Simulation summary

At the optB88-vdW level, CdSb-type SbZn shows a K_0 of 48 GPa. As measured, it has a bulk modulus of 54.75 GPa (single crystal, 300 K, Hill average of ultrasonic elastic constants).

At the PET-OMat, harmonic, on a structure that the potential relaxed and DFT didn't level, InTe (Fm-3m) shows a frequency of the q = 0 transverse optical mode of 67.5 cm^-1.

At the vdW-DF3-opt2 level, cubic perovskite EuO3Ti shows an effective isotropic shear modulus μ of 107 GPa, an isotropic Young's modulus of 270 GPa, an effective isotropic Poisson ratio of 0.262, an elastic tensor component C11 of 356 GPa, an elastic tensor component C12 of 106 GPa and an elastic tensor component C13 of 106 GPa. Experimentally, it has a Young's modulus of 280 GPa (from the resonant ultrasound elastic moduli of Li et al.), a C11 of 307.2 GPa (cubic perovskite, single crystal, 288 K, resonant ultrasound spectroscopy) and a C12 of 107.1 GPa (at 288 K, by resonant ultrasound spectroscopy, on a single crystal).

At the DD-RSH-CAM level, δ-Er2S3 (P21/m) (on the r2SCAN structure) (remark: 4f levels left out) shows a calculated energy band gap of 2.7 eV. In experiments on it, the band gap is 2.58 eV (monoclinic, single crystal).

At the revPBE level, InNbO4 (P2/c) shows an effective isotropic shear modulus μ of 54.7 GPa, an isotropic Young's modulus of 146 GPa, an effective isotropic Poisson ratio of 0.339, an elastic tensor component C11 of 228 GPa, an elastic tensor component C12 of 118 GPa and an elastic tensor component C13 of 126 GPa.

According to RPBE, hcp Tc (P63/mmc) has an atomic volume of 15 A^3/atom. Experimentally, it has a volume of 14.30 Å³/atom (diffraction).

At the RPA level, C14 ScFe2 (P63/mmc) (on the r2SCAN structure) shows a formation enthalpy of -0.2 eV/atom.

At the AM05 level, orthorhombic GaNdO3 (Pnma, No. 62) (remark: without LO-TO splitting) shows a top zone-centre optical mode of 663 cm^-1.

According to revPBE+D3, cubic perovskite CsCaCl3 (Pm-3m) has a formation enthalpy of -2.5 eV/atom.

According to revPBE+D3, NaCl-type CaSe (remark: of the electrons alone, at long wavelengths) has an index of refraction of 2.38 and a n_max − n_min of 0.000. In experiments on CaSe (Fm-3m), the refractive index is 2.274 (B1, at 589 nm).

At the DFT-HSE06 level, triclinic InP2Se6Tl (P-1, No. 2) (remark: it relaxed far from the starting structure) shows a calculated direct gap E_g^dir of 2.53 eV.

According to HSE06+D3, cubic CsPbCl3 (Pm-3m) has a unit-cell parameter a of 5.627 Å. In the lab, it shows a = 5.605 Å (perovskite, high-temperature form, above 47 C).